Au (Im-3m) / MACE-MPA-0 (machine-learned potential) / cell volume per atom: 18.2 Å³ per atom [measured: Au (Fm-3m): volume = 16.88 Å³/atom (293 K, diffraction)]
tetragonal SnC<sub>3</sub> (No. 115), -1.6% uniaxial strain along [001] / PET-OMAD-S+D3(BJ) (machine-learned potential) / cell volume per atom: 9.9 Å³ per atom
trigonal ZrMoC (No. 157) / PET-MAD-S 1.6 (machine-learned potential) / cell volume per atom: 14.5 Å³ per atom
orthorhombic TaNbP<sub>2</sub> (No. 44) / DFT (PBE) / cell volume per atom: 15.9 Å³ per atom
trigonal InAl<sub>5</sub>N<sub>3</sub>As<sub>3</sub> (No. 156), at 2 GPa / PBE+D3(BJ) / cell volume per atom: 15.9 Å³ per atom
tetragonal PbSn<sub>4</sub>S<sub>5</sub> (No. 139) / PET-OMAD-S (machine-learned potential) / cell volume per atom: 24.0 Å³ per atom
trigonal PbHfCSn (No. 156) / DFT (LDA) / cell volume per atom: 21.7 Å³ per atom
tetragonal In<sub>2</sub>PAs (No. 115) / GFN1-xTB (tight binding) / cell volume per atom: 27.2 Å³ per atom
trigonal YLuO<sub>3</sub> (No. 156), P3m1 order with 50% unlike pairs / MACE-MPA-0 (machine-learned potential) / cell volume per atom: 13.3 Å³ per atom
tetragonal Mn<sub>2</sub>FeCo (No. 123) / MEAM (force field) / cell volume per atom: 11.7 Å³ per atom
CuPt-ordered Ga2SbAs (R3m) / MACE-MPA-0 (machine-learned potential) / cell volume per atom: 26.8 Å³ per atom
trigonal ScCu<sub>2</sub>GaO<sub>4</sub> (No. 164), -3% biaxial strain in the (0001) plane / MACE-MPA-0 (machine-learned potential) / cell volume per atom: 11.9 Å³ per atom